DFT results

PET-OMAD-S (machine-learned potential) gives the (11-20) surface of Ge5Si2C [P3m1] (9.4 Å film) a γ_surf of 0.9 J/m².

PBEsol gives the (11-20) Ta2BP surface [R-3m, no. 166] (10.0 Å film) a γ_surf of 2.7 J/m².

Stillinger-Weber (force field) gives ZnTe (zinc telluride) [F-43m, no. 216] a cell volume per atom of 28 Å3/atom. As measured, it has a volume of 28.22 Å³/atom (diffraction).

r2SCAN gives the (10-10) Re2C surface [P6_3/mmc, no. 194] (7.4 Å film) a WF of 5.1 eV.

PBE gives neutral antisite aluminum on the indium sublattice in In2GaAlO6 [P-6m2, no. 187] (30-atom cell, from the pure elements) a formation energy of -2.9 eV.

PBEsol+U predicts that the (010) surface of ZnAs [Pbca] (11.0 Å film) has an ionisation energy of 4.9 eV.

HSE06 gives the (11-20) In3Ga2P2As3 surface [R3m, no. 160] (6.2 Å film) a calculated direct band gap of 1.288 eV.

r2SCAN+rVV10 predicts that a cobalt dopant on a copper site in LaCuGa3 [I4mm, no. 107] (1 in 5) has an electronic density of states near the Fermi level (within about 0.4 eV) of 0.348 states/eV per atom.

MACE-MPA-0 (machine-learned potential) gives a vanadium dopant on a hafnium site in ordered Hf0.5Ti0.5Si [P2_1/m, no. 11] (1 in 8) a ΔE_sub of 0.9 eV.

LDA gives Tl2WCl6 [Fm-3m, no. 225] an electronic density of states near the Fermi level (within about 0.2 eV) of 1.164 states/eV per atom.

PBE predicts that β-Si3N4 [P63/m] has a modulus of rigidity (Hill average) of 119.9 GPa, a Hill-averaged Young's modulus of 307.1 GPa, a stiffness matrix element C11 of 401.2 GPa, a stiffness matrix element C12 of 180.9 GPa, a stiffness matrix element C13 of 105.1 GPa and a stiffness matrix element C33 of 520.4 GPa. In the lab, it shows a shear modulus of 122 GPa (β, ceramic, hot-pressed, directional average), a Young's modulus of 300 GPa (ceramic, hot-pressed tool material), a C11 of 433 GPa (single crystal, Brillouin scattering), a C12 of 195 GPa (single crystal, Brillouin scattering), a C13 of 127 GPa (β, single crystal) and a C33 of 574 GPa (single crystal, Brillouin scattering).

r2SCAN gives a chlorine dopant on an oxygen site in antiperovskite Ca3PbO [Pm-3m, no. 221] (1 in 7) a ΔE_sub of 4.0 eV.

PBEsol predicts that a nitrogen dopant on an oxygen site (site 5 of 6) in ordered Sn0.5Si0.5O2 [P2, no. 3] (8.33% N) has a calculated widest band gap in the vicinity of the Fermi level of 1.504 eV and a calculated gap between the highest occupied and lowest unoccupied levels of 0.632 eV.

PBEsol gives SnSiGe2 [R3m] a cell length a of 4.116 Å, a unit-cell edge length c of 20.25 Å, a density ρ of 4.896 g/cm³, an average distance from each atom to its closest neighbor of 2.459 Å and a shortest distance between non-H atoms of 2.388 Å.

LDA gives the (10-10) wurtzite zinc oxide surface [P6_3mc, no. 186] (5.7 Å film) a calculated E_gap of 1.3 eV. Experimentally, bulk ZnO (P63mc) has a band gap of 3.44 eV.

WC gives a 2D sheet of TiS2 (titanium disulfide) [P-3m1, no. 164] (5 layers) an electronic density of states near the Fermi level (within about 0.2 eV) of 0.184 states/eV per atom.

PBEsol gives HfW2GeO8 [Immm, no. 71] an electronic density of states near the Fermi level (within about 0.4 eV) of 0.300 states/eV per atom.

PET-OMAD-S (machine-learned potential) gives the (11-20) In2Ga2AlP5 surface [R3m, no. 160] (6.0 Å film) a γ_surf of 0.8 J/m².

PBEsol gives the (110) B2 ScAl surface [Pm-3m, no. 221] (7.1 Å film) an electronic density of states near the Fermi level (within about 0.2 eV) of 1.039 states/eV per atom.

LDA predicts that a 2D sheet of CrSiTe3 (chromium silicon telluride) [R-3, no. 148] (2 layers) has a magnetization M of 0.6 Bohr magnetons per atom.

PBEsol predicts that the (010) Ag3In2BiO6 surface [C2/m, no. 12] (15.3 Å film) has an ionisation energy of 5.1 eV.

PBE gives ordered Al0.5Ga0.5P [P-4m2, no. 115] a cell length a of 3.896 Å and a unit-cell edge length c of 5.504 Å.

PBE predicts that KAg3Se2 [C2/m, no. 12] (remark: doubtful) has an electronic density of states near the Fermi level (within about 0.4 eV) of 0.049 states/eV per atom.

PBE gives InAlAs2 [Ima2] a calculated widest band gap in the vicinity of the Fermi level of 0.465 eV and a calculated gap between the highest occupied and lowest unoccupied levels of 0.465 eV.